Computed values

Formula & Space group & Case & Theory & Remark & Result & expt. \\
\hline
Pb3Sn2Se4Te & R3m & - & hybrid DFT (HSE06) & doubtful: the cell's symmetry or starting geometry may have kept it from a lower structure & theoretical E_g^dir 0.480 eV & - \\
SrAuSi & Pmma & - & PET-OMAD-S (machine-learned potential) & - & K_0 62 GPa & - \\
Ag2GeS3 & Cc & -0.5% biaxial strain in the (010) plane & DFT-PBEsol & - & theoretical energy band gap 0.30 eV & unstrained Ag2GeS3 (Cmc21): band gap 2.04 eV (powder, UV-vis diffuse reflectance) \\
BiSbS2O6F2 & Pm & - & DFT-PBEsol & - & conduction-band effective mass 0.72 m0 & - \\
Ba2Ga2Al2Se5S3 & P1 & - & DFT-PBEsol & - & low-frequency dielectric constant 9.4 & - \\
CaScPO & Pmma & - & DFT (r2SCAN) & doubtful: the gap is so narrow that the bands may be inverted & conduction-band effective mass 0.16 m0 & - \\
PdAl2 & P-62m & - & DFT-PBEsol & - & electronic density of states near the Fermi level (within about 0.2 eV) 0.335 states/eV per atom & - \\
copper germanium telluride (Cu2GeTe3) & Imm2 & - & DFT-PBEsol & - & minimum optical phonon frequency ω_min at the Γ point (imaginary modes negative) 46.13 cm-1 & - \\
RbCuZnSe2 & Cmme & - & DFT (r2SCAN) & - & conduction-band effective mass 0.28 m0 & - \\
Zr3TiO8 & P-43m & - & DFT (LDA) & - & formation energy -3.75 eV atom⁻¹ & - \\
Ta4Nb3 & P6/mmm & -3.6% biaxial strain in the (0001) plane, other dimensions held & DFT (r2SCAN) & - & avg. NN distance r_NN 2.630 angstrom; smallest first-neighbour distance of niobium 2.512 angstrom; distance from Nb to its farthest first-shell neighbor 2.512 angstrom & - \\
WNi4 & R-3m & - & DFT (r2SCAN) & doubtful & electronic density of states near the Fermi level (within about 0.2 eV) 1.211 states/eV per atom & - \\
MgZn3O4 & Cmcm & - & rev-vdW-DF2 & - & theoretical energy band gap 1.46 eV & Mg0.25Zn0.75O (alloy, wurtzite, P63mc): band gap 3.8 eV (film, 300 K, optical absorption) \\
scandium orthoniobate (ScNbO4) & C2/c & - & RS-DDH & - & theoretical energy band gap 5.23 eV & ScNbO4 (monoclinic wolframite-type, P2/c): band gap 4.8 eV (powder, UV-vis diffuse reflectance) \\
wurtzite indium monoantimonide & - & +1.5% uniaxial strain along [0001] & DFT-PBEsol & without LO-TO splitting & highest Γ-point phonon frequency 174 cm-1 & unstrained InSb (zincblende, F-43m): highest zone-centre phonon 179.6 cm⁻¹ (300 K, polarized micro-Raman) \\
In3Ga2P4As & Imm2 & -0.5% biaxial strain in the (001) plane & r2SCAN-L & - & theoretical energy band gap 0.78 eV & - \\
Sc4PS3 & Pm-3m & - & DFT (LDA) & - & electronic density of states near the Fermi level (within about 0.4 eV) 0.409 states/eV per atom; E_mix (ref. ScS and ScP, both Fm-3m) -34.41 meV per atom & - \\
Na4Br3I & Pm-3m & - & r2SCAN+SOC & - & direction-averaged hole mass m_h (harmonic mean) 0.923 m0 & - \\
BaPtAu4 & Cmmm & - & HISS & without LO-TO splitting & highest Γ-point phonon frequency 171 cm-1 & - \\
Sc3Ir2Ni & Cmmm & - & MACE-MPA-0 (machine-learned potential) & - & formation energy -0.86 eV atom⁻¹ & - \\
Mg4Cd2TeSe5 & P1 & - & hybrid DFT (HSE06) & - & theoretical E_g^dir 2.665 eV & - \\
BaGaPO & P3m1 & - & ωB97X & - & theoretical E_g^dir 6.848 eV & - \\
InAlSe2Te & Cm & +1.6% biaxial strain in the (001) plane & rVV10 & - & average volume per atom 27.8 Å³/atom & - \\
LaRu & Pm-3m & on the lattice of YRu & HSEsol+SOC & - & electronic density of states near the Fermi level (within about 0.2 eV) 0.530 states/eV per atom; mean carrier speed at the Fermi energy 7.677 10⁵ m/s & - \\
In2AlBAs4 & Amm2 & - & optB88-vdW & - & average volume per atom 23.7 Å³/atom & - \\
Sc6BiAs2Se3 & C2/m & - & AM05 & - & electronic density of states near the Fermi level (within about 0.4 eV) 0.445 states/eV per atom & - \\
Ta2W4Mo & R-3m & +1.6% uniaxial strain along [0001], other dimensions held & DFT-PBEsol & - & minimum optical phonon frequency ω_min at the Γ point (imaginary modes negative) 128.9 cm-1 & - \\
KLa2FeO6 & R-3 & - & r2SCAN+rVV10 & - & net magnetic moment μ 0.30 μB/atom & - \\
W3B2 & P4/mbm & - & DFT-PBEsol & - & bulk resistivity at room temperature 20.6 μΩ·cm & - \\
Rb2CdFCl3 & Immm & - & DFT (r2SCAN) & - & ε_∞ (isotropic average) 2.574; directionally averaged long-wavelength refractive index 1.604 & - \\
ScY2N3 & Immm & - & PET-OMat-S (machine-learned potential) & - & average volume per atom 13.7 Å³/atom & - \\
manganese(II) niobate (MnNb2O6) & C2/m & - & DFT-PBEsol & - & net magnetic moment μ 0.56 μB/atom & - \\